{"formula": "AlB2-type CrB2", "sg": "P6/mmm", "case": "+2% biaxial strain in the (0001) plane", "xc": "WC", "net magnetic moment μ [μB/atom]": 0.2}
{"formula": "intermetallic CrRh2Pb", "sg": "I4/mmm, tetragonal", "xc": "TM", "mean density of states in a window of roughly ±0.4 eV centred on E_F [states/eV per atom]": 0.563, "maximum atom-resolved spin moment [μ_B]": 2.993}
{"formula": "B5P3As2", "sg": "C2", "xc": "GFN1-xTB (tight binding)", "remark": "without LO-TO splitting", "maximum zone-center phonon frequency (no LO-TO splitting) [cm⁻¹]": 755}
{"formula": "pseudobrookite-type MgO5Ti2", "case": "biaxially strained by +1.6% in the (010) plane", "xc": "GFN1-xTB (tight binding)", "volume per atom [Å3/atom]": 10, "experiment": "unstrained MgO5Ti2 (Cmcm): volume = 11.37 Å³/atom (diffraction)"}
{"formula": "MoCl3", "sg": "Pm-3m", "xc": "r2SCAN+SOC", "mean density of states in a window of roughly ±0.2 eV centred on E_F [states/eV per atom]": 1.135}
{"formula": "PbSnO3", "sg": "Fd-3m", "case": "at 2 GPa", "xc": "HSE06", "volume per atom [Å3/atom]": 15, "experiment": "PbSnO3 (Fd-3m) at ambient pressure: volume = 15.39 Å³/atom (diffraction)"}
{"formula": "gold indium tin antimonide (Au4In3Sn3Sb2)", "sg": "R3m, rhombohedral", "xc": "MACE-MPA-0 (machine-learned potential)", "volume per atom [Å3/atom]": 26}
{"formula": "Pt8GaGe2", "sg": "Immm", "xc": "HSE06", "volume per atom [Å3/atom]": 15}
{"formula": "titanium oxide (Ti6O)", "sg": "P-31m, trigonal", "xc": "optB86b-vdW", "mean density of states in a window of roughly ±0.2 eV centred on E_F [states/eV per atom]": 0.786}
{"formula": "CdGeO6Te", "sg": "P312, trigonal", "xc": "PBEsol", "volume per atom [Å3/atom]": 12}
{"formula": "tantalum vanadium germanide (Ta4V2Ge5)", "sg": "Ibam, orthorhombic", "xc": "r²SCAN", "theoretical density [g/cc]": 11.65, "nearest-neighbor distance averaged over all atoms [angstrom]": 2.576, "unit cell dimension a [angstrom]": 7.923, "b [angstrom]": 16.85, "cell parameter along the c axis [angstrom]": 5.077, "mean first-shell distance at the Ta site [angstrom]": 2.868}
{"formula": "scandium rhodium hydride (ScRhH6)", "sg": "R-3m, rhombohedral", "xc": "r²SCAN", "K_0 [GPa]": 91}
{"formula": "tantalum iridium oxide (Ta2IrO6)", "sg": "P-3m1, trigonal", "case": "with the lattice vectors of Ru2IrO6", "xc": "r²SCAN", "nearest-neighbor distance averaged over all atoms [angstrom]": 2.019, "average of the 8 shortest interatomic distances from the Ta site [angstrom]": 2.046}
{"formula": "intermetallic TiZr7", "sg": "Immm, orthorhombic", "xc": "MACE-MPA-0 (machine-learned potential)", "K_0 [GPa]": 91}
{"formula": "Fe2Si", "sg": "P4/mmm", "case": "no spin", "xc": "PBEsol", "volume per atom [Å3/atom]": 10}
{"formula": "intermetallic Ta2Ru4CoNi", "sg": "P4/mmm, tetragonal", "xc": "mBEEF", "calculated band gap [eV]": 0.0}
{"formula": "Cu2HgSiSeS2Te", "sg": "Cm", "case": "+2% uniaxial strain along [001]", "xc": "HSE06", "calculated band gap [eV]": 1.2}
{"formula": "B2 BiU", "xc": "PBEsol+SOC", "net magnetic moment μ [μB/atom]": 1.3}
{"formula": "PuAl3", "sg": "R-3m", "case": "+3.6% uniaxial strain along [11-20]", "xc": "BEEF-vdW", "remark": "not the ground state", "net magnetic moment μ [μB/atom]": 1.4}
{"formula": "AlAsGa6P6", "sg": "R3m, rhombohedral", "case": "pressurized to 2 GPa", "xc": "optB88-vdW", "calculated E_g^dir [eV]": 1.472}
{"formula": "gallium gold telluride (GaAuTe2)", "sg": "R-3m, rhombohedral", "xc": "HSE06", "calculated band gap [eV]": 0.0}
{"formula": "intermetallic Fe4Pt3Ni", "sg": "Pmmm, orthorhombic", "xc": "r²SCAN", "polycrystalline P-wave velocity [km s⁻¹]": 4.889, "polycrystalline transverse sound velocity [km s⁻¹]": 2.518, "Debye temperature from elastic wave velocities [K]": 354.5}
{"formula": "intermetallic ZrMnPd6", "sg": "P4/mmm, tetragonal", "case": "with the lattice vectors of TaMnPd6", "xc": "PBEsol", "mean density of states in a window of roughly ±0.2 eV centred on E_F [states/eV per atom]": 0.570, "spin polarisation in the vicinity of the Fermi level [%]": 4.38, "Hill-averaged shear modulus G_H [GPa]": 78.81, "Hill Young's modulus E_H [GPa]": 210.2, "elastic stiffness constant C11 [GPa]": 338.4, "elastic stiffness constant C12 [GPa]": 107.6}
{"formula": "magnesium tin zinc oxide (MgSnZn2O4)", "sg": "Imm2, orthorhombic", "xc": "HSE06+D3(BJ)", "remark": "doubtful: it includes the strain energy of another functional's geometry", "formation energy [eV per atom]": -1.4}